Calculated properties

CaCu5-type ThCo₅ by DFT-r2SCAN => energy of formation -0.04 eV/atom; vs observed: formation enthalpy -102 kJ/mol (give or take 0.024, by direct synthesis calorimetry)
Ba1 F1 S1 (space group C2/m, monoclinic) by DFT-r2SCAN => energy of formation -2.94 eV/atom
Ca1 K2 O6 P2 (space group C2/m, monoclinic) by DFT-r2SCAN => energy of formation -2.66 eV/atom
Ba1 Pt1 Si1 (space group P2₁3, cubic) by DFT-r2SCAN => energy of formation -1.08 eV/atom